crystal & symmetry & system & theory & remark & result & measured \\
\hline
Ag3AlS4 & Pc & - & PBEsol+D3 & - & N(E) within ~0.4 eV of E$_{F}$ 0.583 states/eV per atom & - \\
alpha-TeVO$_{4}$ & - & +1.5% biaxial strain in the (100) plane & r2SCAN & - & average volume per atom 13.0 Å³/atom & unstrained TeVO4 (P21/c): volume = 12.78 Å³/atom (diffraction) \\
NbPtS2TeSe & P1 & P1 order with 80% unlike pairs & r2SCAN+D3(BJ) & - & formation energy per atom -0.66 eV/atom & - \\
Mn$_{2}$Ge & No. 194 & no spin & optB88-vdW & - & average volume per atom 12.0 Å³/atom & - \\
Sc$_{4}$Rh$_{3}$Cu & No. 123 & - & vdW-DF3-opt1 & - & formation energy per atom -0.87 eV/atom & - \\
BaGa$_{2}$Se$_{4}$ & No. 66 & +2.25% biaxial strain in the (010) plane & LDA & - & direction-averaged hole mass m$_{h}$ (harmonic mean) 0.547 mₑ & - \\
Pd$_{2}$NiSi$_{2}$ & No. 156 & - & PET-OMat-S (machine-learned potential) & - & formation energy per atom -0.14 eV/atom & - \\
Co$_{2}$Pt$_{2}$Rh$_{3}$ & No. 160 & on the lattice of Co2Pt2Cu3 & r2SCAN & - & total magnetic moment per atom 0.73 μB/atom & - \\
SrFeVF$_{7}$ & No. 5 & - & PBE+U & - & formation energy per atom -3.31 eV/atom & - \\
CaRhCoP$_{2}$ & No. 119 & -0.75% biaxial strain in the (100) plane & r2SCAN & - & calculated E$_{g}$ 0.00 eV & - \\
HfMo$_{2}$VO$_{8}$ & No. 21 & - & PBEsol & not the ground state; doubtful: the cell isn't fully relaxed & formation energy per atom -2.33 eV/atom & - \\
SbGaN$_{2}$ & No. 166 & - & WC & - & N(E) within ~0.2 eV of E$_{F}$ 0.166 states/eV per atom; mean Fermi speed 4.838 10⁵ m/s & - \\
Hf4N5 & C2/m & - & r2SCAN & doubtful & unit-cell parameter a 10.64 Å & - \\
Sr$_{4}$Ru$_{2}$CoNiSi$_{4}$ & No. 39 & - & MACE-MPA-0 (machine-learned potential) & - & shear sound speed (polycrystalline) 2.258 km s⁻¹; elastic Debye temperature θ$_{D}$ 258.3 K & - \\
IrSbSe & No. 14 & - & TM & - & average electron effective mass 0.69 mₑ & - \\
Ta3Nb2C5 & Immm & +2.25% biaxial strain in the (010) plane & r2SCAN & - & N(E) within ~0.2 eV of E$_{F}$ 0.344 states/eV per atom; E(ε) − E(0) 27.14 meV per atom; average in-plane normal stress (+ tensile, − compressive) 16.14 GPa & - \\